First-principles data

TcRb2CsO4 in I-42m, No. 121 by SCAN (remark: doubtful: the cells may be in different spin or electronic states, so their differences needn't come from the stated change) → computed E_g 0.83 eV
GaInTeS5 in P1, No. 1 by MS1 → computed E_g 2.15 eV
CuPt5P in P4/mmm, No. 123, uniaxial strain ∥ [100]: +2.4%, transverse dimensions constant by PBEsol → computed E_g 0.00 eV
Mg7S2Se2Te3 in R3m by HSE06 → computed E_g 2.35 eV
InGaN2 in P-3m1, No. 164 by HSE06+D3 → computed E_g 1.64 eV [experimental value: In0.5Ga0.5N (alloy, wurtzite, P63mc): band gap = 1.75 eV (film, 295 K, optical absorption)]
Ni2SiO4 in Fd-3m by PBEsol+DMFT → computed E_g 5.88 eV
Ti2ZrHfTe8 in P2/m, No. 10, uniaxial strain ∥ [100]: -2.25%, transverse dimensions constant by rev-vdW-DF2 → computed E_g 0.00 eV
Ag2CdSnTe4 in I-42m by r²SCAN (remark: doubtful: the gap is so narrow that the bands may be crossed or inverted) → computed E_g 0.13 eV
ZrTiO4 in C2/m, No. 12, uniaxial strain ∥ [001]: -1.5% by PBEsol → computed E_g 3.15 eV [experimental value: unstrained ZrTiO4 (alloy, Pbcn): band gap = 3.65 eV (diffuse reflectance at room temperature)]
Co4SrBaP8 in P4/mmm, No. 123, at 3 gigapascals by PBEsol → computed E_g 0.00 eV
Cu3Au-type InPt3, uniaxial strain ∥ [110]: +1.6%, transverse dimensions constant by HSE06 → computed E_g 0.00 eV [experimental value: unstrained InPt3 (Cu3Au type, Pm-3m): band gap = 0 eV (a metal, no gap)]
SnCd2Pb2Se5 in P-1, No. 2 by PBEsol → computed E_g 0.28 eV
SnHgCu2Se2S2 in Fmm2, No. 42, +1.6% (001) biaxial strain by HSE06 → computed E_g 0.50 eV
Al3InAsSb3 in Pmm2, No. 25, in the InAl3PSb3 lattice by PBEsol → computed E_g 0.58 eV
AlErH6 in R-3m, No. 166 by HSEsol → computed E_g 2.79 eV
Y3Ru2In in P4/mmm, +2% uniaxial strain along [100], other dimensions held by HSE06 → computed E_g 0.00 eV
Ba2Zn2GeSn in P-6m2, No. 187, uniaxial strain ∥ [0001]: +1.5% by TASK → computed E_g 0.00 eV
Re3Ge in I4/mmm, No. 139 by vdW-DF-cx → computed E_g 0.00 eV
SnCsBr3 in P4/mbm, No. 127, +1.5% (001) biaxial strain by HSE06 → computed E_g 1.24 eV
Hg2Mg2Sr in I4/mmm, No. 139, +2.4% (100) biaxial strain by WC → computed E_g 0.00 eV
Ca5B3O9F in Cm, No. 8, strained +6.75% in shear between [100] and [010] by MS1 → computed E_g 5.02 eV
Fe3C2 in Cmcm, No. 63 by LDA → computed E_g 0.00 eV
NiCoIr6 in C2/m, No. 12, parallel spins by PBEsol → computed E_g 0.00 eV
CuPt4NiCo4 in Cm, No. 8, at 6 gigapascals by HSE06 → computed E_g 0.00 eV
Pd15Nb2HfSi3 in Cmmm, No. 65, uniaxial strain ∥ [010]: -1.6% by HSE06 → computed E_g 0.00 eV
C6F8O4 in P-1, No. 2, uniaxial strain ∥ [100]: +3%, transverse dimensions constant by r²SCAN+D3(BJ) → computed E_g 3.37 eV
SnSc2CdO6 in R3, No. 146, in the MgSc2SnO6 lattice by DD-RSH-CAM → computed E_g 5.68 eV
Ag3P11 in Cm, No. 8 by HSE06 → computed E_g 1.52 eV
BiSO in I4/mmm, No. 139 by PBEsol → computed E_g 0.25 eV
Ca2Ag8BiSb in P-4m2 by PBEsol → computed E_g 0.00 eV
NiPt2HfGe2 in P-4m2, No. 115 by PBEsol → computed E_g 0.00 eV
BaS in Pm-3m, at 6 GPa by HSE06 → computed E_g 2.30 eV [experimental value: BaS (rock salt, Fm-3m) at ambient pressure: band gap = 3.8 eV (indirect)]